Calculated properties

Calculations on ZnCu₂Li₆O₆ [C2/m] with r²SCAN yield an atomic volume of 9.8 A^3/atom.
Calculations on Sn₂Mn₄Th [P4₂/mnm] with r²SCAN yield an atomic volume of 20.5 A^3/atom.
Calculations on USi [Pnma] with r²SCAN yield an atomic volume of 18.8 A^3/atom.
When Sc2O2S (P63/mmc) is measured, the volume is 13.43 Å³/atom (diffraction). Calculations on Sc₂O₂S [P3̄m1] with r²SCAN yield an atomic volume of 13.5 A^3/atom.
Calculations on CdPb₂F₆ [Immm] with r²SCAN yield an atomic volume of 15.8 A^3/atom.
With PBE, we obtain for CsAuHg [F-43m] an atomic volume of 44.1 A^3/atom.
In experiments on Sr5Sb3 (Pnma), the volume is 36.32 Å³/atom (130 K, diffraction). With PBE, we obtain for Sr₅Sb₃ [P6₃/mcm] an atomic volume of 37.1 A^3/atom.
Calculations on InTeF₇ [P1̄] with r2SCAN+rVV10 yield an atomic volume of 15.2 A^3/atom.
Calculations on Li3Mg2ZnN3 [I-4m2] with r²SCAN yield an atomic volume of 9.9 A^3/atom.
Calculations on NiIrZnGa [R-3m] with r²SCAN yield an atomic volume of 12.9 A^3/atom.
With PBEsol, we obtain for Pd₄Ca₂GeAs [Pmn2₁] an atomic volume of 18.0 A^3/atom.
With r2SCAN+rVV10, we obtain for VLaKO₄ [P4/nmm] an atomic volume of 14.4 A^3/atom.
With r²SCAN, we obtain for Ta₂YBaN₅ [P4/mmm] an atomic volume of 14.0 A^3/atom.
Measurements on CuHf2 (I4/mmm) find a volume of 18.64 Å³/atom (diffraction). With PBE, we obtain for MoSi2-type CuHf₂ [I4/mmm] an atomic volume of 18.9 A^3/atom.
Calculations on CrSrC₃I₄ [C2/m] with r2SCAN+rVV10 yield an atomic volume of 28.1 A^3/atom.
With r2SCAN+rVV10, we obtain for Lu₂Rb₃Cl₉ [P3̄m1] an atomic volume of 29.0 A^3/atom.